Measurements on HfSe2 (P-3m1) find a smallest direct gap of 2.02 eV (1T, reflectivity). With HSE06 hybrid DFT, we obtain for 1T-HfSe2 (P-3m1) a calculated smallest valence-to-conduction band gap at the same k-point of 2.151 eV.
With DFT (PBE), we obtain for ordered Sn₀.₈Ge₀.₂S₀.₂Te₀.₈ (R3m, No. 160) (+2% equibiaxial strain in (112̄0)) a lattice constant a of 4.435 Å, a unit-cell parameter c of 56.30 Å, a crystallographic density D_x of 5.753 g/cm³, a mean nearest-neighbour distance of 2.974 Å, a shortest S–neighbor distance in the first coordination shell of 2.818 Å and a maximum distance from S to its first-shell neighbors of 3.307 Å.
Calculations on PdNi₃GeSi₃ (Pm, No. 6) (P = 16 GPa) with r2SCAN+rVV10 yield a V/N of 12.0 Å³ per atom.
With DFT (PBEsol), we obtain for TiW₄ (Fmmm, No. 69) (+1.6% (001) biaxial strain, out-of-plane dimension fixed) a DOS within ~0.2 eV of E_F of 0.700 states/eV per atom, a total energy per atom referenced to zero strain of 14.97 meV atom⁻¹ and a half-trace of the in-plane stress tensor (compression negative) of 9.480 GPa.
Calculations on ordered GaSe₀.₅S₀.₅ (P6̄m2, No. 187) with GW (G0W0 from PBE) yield a calculated smallest valence-to-conduction band gap at the same k-point of 2.086 eV.
Calculations on SnCd₄STe₄ (R3m, No. 160) (in the unit cell of SnGe₄STe₄) with revTPSS yield a DOS within ~0.2 eV of E_F of 0.205 states/eV per atom.
Calculations on ScY₂AlO₆ (P6̄m2, No. 187) with DFT (PBE) yield a formation energy per atom of -3.38 eV atom⁻¹.
Calculations on Ag₃Zn (Pm3̄m, No. 221) (in the unit cell of Pt₃Zn) with PW91 yield a DOS within ~0.2 eV of E_F of 0.256 states/eV per atom and an average v_F of 12.35 10⁵ m/s.
With revPBE, we obtain for TiPtCo2Si4 (Pm) (at 10 GPa) a DOS within ~0.2 eV of E_F of 0.505 states/eV per atom.
With DFT (PBE), we obtain for AuAgNi₂In₂ (P6̄m2, No. 187) a formation energy per atom of 0.08 eV atom⁻¹.
Calculations on Au₃Se₂ (P4mm, No. 99) with PET-OMat-S (machine-learned potential) yield a lowest optical phonon frequency at Γ (imaginary shown as negative) of -45.42 cm⁻¹.
Calculations on TiCu₃O₄ (P2/m, No. 10) (P = 1.5 GPa) with PET-OMat-S (machine-learned potential) yield a V/N of 11.6 Å³ per atom.
With DFT (PBE), we obtain for ordered Ga₀.₅Al₀.₅P (P4̄m2, No. 115) an ε(0) of 11.7.
With PET-MAD-S 1.6 (machine-learned potential), we obtain for MgV₂O₆ (C2/m, No. 12) (-1.6% uniaxial strain parallel to [100]) a total energy per atom referenced to zero strain of 0.587 meV atom⁻¹ and a stress along the uniaxial loading direction (positive for tension) of -0.710 GPa.
Calculations on Y₄CdAs₄S (R3m, No. 160) with DFT (PBE) yield a lattice constant a of 4.518 Å, a unit-cell parameter c of 55.28 Å, a crystallographic density D_x of 4.077 g/cm³, a mean nearest-neighbour distance of 2.717 Å, a shortest Cd–neighbor distance in the first coordination shell of 2.614 Å and a maximum distance from Cd to its first-shell neighbors of 2.752 Å.
Measurements on unstrained Sr2MgWO6 (I4/m) find an optical gap of 3.6 eV (at room temperature, from the onset of optical absorption). Calculations on double perovskite Sr₂MgWO₆ (I4/m, No. 87) (-3.6% (001) biaxial strain, out-of-plane dimension fixed) with PBE0@PBE yield a calculated smallest valence-to-conduction band gap at the same k-point of 5.658 eV.